## RbSTl in C2/m, no. 12
GGA-PBEsol results
mean atomic volume: 34 Å^3/atom

## C4N4O2S2 in P-1, no. 2
r²SCAN+D4 results
mean atomic volume: 14 Å^3/atom

## rubidium auride (RbAu) in Fm-3m, no. 225
r²SCAN+rVV10 results
net spin moment: 0.0 μB/atom

## CuHfSc in I4mm, no. 107
GGA-PBE results
mean atomic volume: 19 Å^3/atom

## Pd2Tl in P63/mmc, no. 194
r²SCAN results
ρ: 13.21 g cm⁻³
energy above the convex hull of competing phases: 45 meV/atom
cohesive energy E_c: 3.64 eV per atom
N(E_F): 0.32 per eV per atom

## LiCoPO4 in Cmcm
GGA-PBE results
mean atomic volume: 10 Å^3/atom
observed: LiCoPO4 (Pnma): volume 10.11 Å³/atom (300 K, diffraction)

## F2LiLuO in Cmcm, no. 63
r²SCAN results
mean atomic volume: 11 Å^3/atom

## Cs2F6KV in Fm-3m, no. 225
GGA-PBE results
net spin moment: 0.2 μB/atom

## I2IrLa2 in P-3m1, no. 164
vdW-DF-cx results
ρ: 7.11 g cm⁻³
N(E_F): 0.633 per eV per atom

## nickel monoboride (NiB) in Pnma, no. 62
r²SCAN results
mean atomic volume: 8 Å^3/atom
observed: NiB (Cmcm): volume 8.02 Å³/atom (diffraction)

## AuF6Mn in P-1, no. 2
r²SCAN+U results
ρ: 5.53 g cm⁻³
energy above the convex hull of competing phases: 22 meV/atom

## Rb4OCl2 in I4/mmm
r²SCAN results
ρ: 2.96 g cm⁻³
energy above the convex hull of competing phases: 39 meV/atom
cohesive energy E_c: 2.90 eV per atom

## S3Sn2Tl2 in C2/c, no. 15
r²SCAN results
net spin moment: 0.0 μB/atom

## Ag2BaS2 in P-3m1, no. 164
r²SCAN+rVV10 results
calculated VBM–CBM gap: 1.4 eV

## HfI2 in Pmn21
HSE results
calculated direct gap E_g^dir: 1.07 eV
ρ: 6.84 g cm⁻³
energy above the convex hull of competing phases: 68 meV/atom

## Ba2O4V in I4/mmm, no. 139, transition: Néel
r²SCAN linear response, mean field results
Néel temperature in the mean-field approximation (linear response): 207 K